Simulation summary

* AuCu3-type YIn3 (space group Pm-3m), -3% biaxial strain in the (001) plane: GGA-PBE volume 24 Å³/atom; vs experiment: unstrained YIn3 (Pm-3m): volume = 24.33 Å³/atom (diffraction)